Computed values

## ordered Cd0.2Hg0.4Zn0.4S (space group Imm2), +1.5% biaxial strain parallel to (010)
Stillinger-Weber (force field) results
volume: 23.3 A^3/atom

## AlB5P6 (space group Amm2), at 3 GPa
GFN1-xTB (tight binding) results
volume: 15.7 A^3/atom

## TaGe (space group F-43m)
MACE-MPA-0 (machine-learned potential) results
volume: 24.2 A^3/atom

## Ge3Sn (space group P-4m2)
DFT-PBEsol results
volume: 25.7 A^3/atom

## GaVCSn (space group P3m1)
PET-OMat-S (machine-learned potential) results
volume: 17.3 A^3/atom

## InGaTe3 (space group R32)
DFT-PBEsol results
volume: 29.6 A^3/atom

## ordered Zn0.5Hg0.5Se0.5Te0.5 (space group Pmm2), +1.5% biaxial strain parallel to (001)
DFT-PBEsol results
volume: 28.4 A^3/atom

## CsRbZrF6 (space group P-3m1), P-3m1 order with 0% unlike pairs
DFT-PBEsol results
volume: 18.2 A^3/atom

## HfTaSi2 (space group R-3m), [11-20] axis strained uniaxially by -2%
PET-OMat-S (machine-learned potential) results
volume: 18.0 A^3/atom

## Ta2O5 (space group Pmm2)
DFT-PBE results
volume: 12.8 A^3/atom
measured: Ta2O5 (Pmmm): volume = 12.73 Å³/atom (diffraction)

## ordered In0.75Ga0.25Se (space group Cmmm)
DFT-PBEsol results
volume: 23.6 A^3/atom

## La2BiAlO6 (space group P4/mmm)
DFT-PBEsol results
volume: 13.9 A^3/atom

## ordered Zr0.5Ti0.5Si0.5Ge0.5 (space group Pmmm), [001] axis strained uniaxially by +1%
DFT-PBEsol results
volume: 16.6 A^3/atom

## ordered PbZnSe0.5Te1.5 (space group Pmmm)
DFT-PBE results
volume: 29.1 A^3/atom

## HfCoSiGe (space group Pm)
MACE-MPA-0 (machine-learned potential) results
volume: 15.8 A^3/atom

## WRu2 (space group P-3m1)
DFT-PBE results
volume: 14.9 A^3/atom

## KInHf2O6 (space group P4/mmm), at a pressure of 5 GPa
PET-MAD-S 1.6 (machine-learned potential) results
volume: 13.2 A^3/atom

## ordered HfGe0.5Si0.5O4 (space group Cmmm)
DFT-PBEsol results
volume: 10.5 A^3/atom

## Sb3AlO4S2 (space group Amm2), at a pressure of 8 GPa
DFT-PBEsol results
volume: 14.0 A^3/atom

## SrTi2ZrO6 (space group P4/mmm), at a pressure of 8 GPa
DFT-PBE results
volume: 11.3 A^3/atom

## CsReS4 (space group I4_1/amd)
DFT-PBEsol results
volume: 32.6 A^3/atom

## V3NiO4F4 (space group Ama2)
PBE+U results
volume: 11.4 A^3/atom

## La2Pt2O7 (space group Fd-3m)
PET-OMAD-S (machine-learned potential) results
volume: 13.4 A^3/atom

## cubic perovskite CaSnO3 (space group Pm-3m)
DFT-PBE results
volume: 13.4 A^3/atom
measured: volume = 12.28 Å³/atom (diffraction)

## ordered PdNiSi0.5Ge1.5 (space group Pm)
DFT-r2SCAN results
volume: 14.4 A^3/atom

## Mg (space group Im-3m)
DFT-PBE results
volume: 22.9 A^3/atom
measured: Mg (P63/mmc): volume = 23.79 Å³/atom (diffraction)

## LiRhAl2 (space group Fm-3m), +1% biaxial strain in the (001) plane
DFT-PBEsol results
volume: 13.5 A^3/atom
measured: unstrained LiRhAl2 (Fm-3m): volume = 13.35 Å³/atom (diffraction)

## ordered Ge0.5Si0.5O2 (space group Cmmm)
DFT (LDA) results
volume: 8.4 A^3/atom

## Sr2ZrRuO6 (space group I4/m), [100] axis strained uniaxially by +2.4%
SevenNet-0 (machine-learned potential) results
volume: 13.6 A^3/atom

## NiCu7 (space group Cmmm), at 4 GPa
EAM (force field) results
volume: 11.4 A^3/atom

## RuCoNi (space group P21/m), +0.5% biaxial strain in the (100) plane
DFT-PBEsol results
volume: 11.5 A^3/atom

## GeO2 (space group I4_1/amd)
DFT-PBEsol results
volume: 10.5 A^3/atom
measured: GeO2 (P42/mnm): volume = 9.26 Å³/atom (diffraction)